{"compound": "Li2NiSi", "space_group": "F-43m, No. 216", "method": "DFT-PBE", "heat of formation [eV atom⁻¹]": -0.37}
{"compound": "In2Bi", "space_group": "P63/mmc, No. 194", "method": "DFT-r2SCAN", "G-modulus [GPa]": 6, "E [GPa]": 17}
{"compound": "Li4Ga3H12(BH4)", "space_group": "Cm", "method": "DFT-r2SCAN", "heat of formation [eV atom⁻¹]": -0.18}
{"compound": "Li2BeH4", "space_group": "I-42d", "method": "DFT-PBE", "V/N [Å³/atom]": 8.7, "experiment": "Li2BeH4 (P21/c): volume 8.76 Å³/atom (293 K, diffraction)"}
{"compound": "dirubidium tetrachlorochromate", "space_group": "P21/c, No. 14", "method": "r2SCAN+rVV10", "maximum local magnetic moment [μB]": 3.41, "net magnetization [T]": 0.00, "E(lowest non-FM order) − E(FM) [meV per magnetic atom]": -2, "experiment": "Rb2CrCl4 (K2NiF4 type, I4/mmm): ordered moment 3.8 μB (for Cr, 4.3 K, neutron scattering); Rb2CrCl4 (phase not stated): saturation magnetisation 0.227 T"}
{"compound": "RbMnCl4", "space_group": "P21/c, No. 14", "method": "r2SCAN+U", "maximum local magnetic moment [μB]": 3.77, "net magnetization [T]": 0.27, "E(lowest non-FM order) − E(FM) [meV per magnetic atom]": 1}
{"compound": "rubidium iron tetrafluoride", "space_group": "P4/mbm, No. 127", "system": "transition: Néel", "method": "PBE+U linear response", "Curie-Weiss temperature from linear response [K]": -365, "spin-wave bandwidth (linear response) [meV]": 41, "magnon velocity from linear response [km/s]": 16.7}
{"compound": "KLuTi2O6", "space_group": "R-3, No. 148", "method": "r2SCAN+U", "heat of formation [eV atom⁻¹]": -3.27}
{"compound": "GdAl2Ge2", "space_group": "P-3m1, No. 164", "method": "DFT-r2SCAN", "total magnetic moment per atom [Bohr magnetons per atom]": 1.43}
{"compound": "EuCrO2", "space_group": "P4/mmm, No. 123", "method": "DFT-HSE06", "computed minimum direct band gap [eV]": 0.12, "volumetric mass density [g/cm3]": 7.26}
{"compound": "CaGeF6", "space_group": "P42/mcm, No. 132", "method": "DFT-r2SCAN", "volumetric mass density [g/cm3]": 3.89, "E_hull (compound itself excluded from the hull) [meV atom⁻¹]": 25, "atomization energy per atom [eV atom⁻¹]": 4.68}
{"compound": "BiIrF6", "space_group": "R-3, No. 148", "method": "DFT-r2SCAN", "heat of formation [eV atom⁻¹]": -2.02}
{"compound": "SbHCl2", "space_group": "P21/m, No. 11", "method": "r2SCAN+D4", "V/N [Å³/atom]": 25.7}
{"compound": "trinickel boride", "space_group": "Pnma, No. 62", "method": "DFT-r2SCAN", "V/N [Å³/atom]": 9.2, "experiment": "volume 9.48 Å³/atom (293 K, diffraction)"}
{"compound": "NiTcF6", "space_group": "R-3, No. 148", "method": "r2SCAN+U", "volumetric mass density [g/cm3]": 4.53}
{"compound": "LaRhSi", "space_group": "P4/nmm", "method": "DFT-r2SCAN", "volumetric mass density [g/cm3]": 6.77, "E_hull (compound itself excluded from the hull) [meV atom⁻¹]": 51, "atomization energy per atom [eV atom⁻¹]": 5.68, "density of states at the Fermi level [per eV per atom]": 0.16}
{"compound": "MnGa2O4", "space_group": "Fd-3m", "method": "r2SCAN+U", "volumetric mass density [g/cm3]": 5.68}
{"compound": "LiZnP", "space_group": "F-43m", "method": "AFQMC on cohesion (against r2SCAN)", "auxiliary-field quantum Monte Carlo correction to the cohesive energy [eV atom⁻¹]": 0.02}
{"compound": "stannous bromide", "space_group": "P4322, No. 95", "method": "r2SCAN+rVV10", "computed band gap E_g [eV]": 1.38, "experiment": "SnBr2 (Pnma): band gap 3.5 eV (single crystal, 300 K, optical absorption)"}
{"compound": "Li5GeN3", "space_group": "Imm2, No. 44", "method": "DFT-PBEsol", "heat of formation [eV atom⁻¹]": -0.56}
{"compound": "La2IrIn", "space_group": "Fm-3m, No. 225", "method": "DFT-PBE", "heat of formation [eV atom⁻¹]": -0.41}
{"compound": "KInBr2", "space_group": "Pnma, No. 62", "method": "r2SCAN+rVV10", "heat of formation [eV atom⁻¹]": -1.32}
{"compound": "MgFeCrO4", "space_group": "Imma, No. 74", "method": "DFT-PBE", "computed band gap E_g [eV]": 0.42}
{"compound": "V2Si2O7", "space_group": "C2/m, No. 12", "method": "DFT-r2SCAN", "maximum local magnetic moment [μB]": 1.55}
{"compound": "Li10Mn2O7", "space_group": "I-4m2, No. 119", "method": "DFT-r2SCAN", "heat of formation [eV atom⁻¹]": -1.96}
{"compound": "YB2C", "space_group": "Pbam, No. 55", "system": "compare: mixture", "method": "BEEF-vdW", "energy of formation ΔE_f at the BEEF-vdW level [eV atom⁻¹]": -0.536, "standard deviation σ_BEEF of the formation energy E_f [eV atom⁻¹]": 0.113, "spread of ΔE = E − E(competing-phase mixture) [meV atom⁻¹]": 22, "share of ensemble functionals that energetically favor it over the mixture of competing phases [%]": 76}
{"compound": "Ti4NH3", "space_group": "R-3m, No. 166", "method": "DFT-r2SCAN", "computed band gap E_g [eV]": 0.00}
{"compound": "lithium metaborate", "space_group": "Iba2, No. 45", "system": "nonmagnetic calculation", "method": "r2SCAN+rVV10", "G-modulus [GPa]": 39.2, "E [GPa]": 98.4}
{"compound": "Lu2Mn3RuSi4", "space_group": "C2/m, No. 12", "method": "DFT-r2SCAN", "heat of formation [eV atom⁻¹]": -0.68}
{"compound": "MgF2·5H2O", "space_group": "C2/c, No. 15", "method": "DD-r2SCANH", "lowest direct band-to-band transition energy minus band gap in DD-r2SCANH [eV]": 0.06}
{"compound": "LiGa2BrCl6", "space_group": "P1, No. 1", "method": "r2SCAN+rVV10", "computed band gap E_g [eV]": 4.44}
{"compound": "NaV4O5", "space_group": "P1, No. 1", "method": "r2SCAN+U", "V/N [Å³/atom]": 10.4}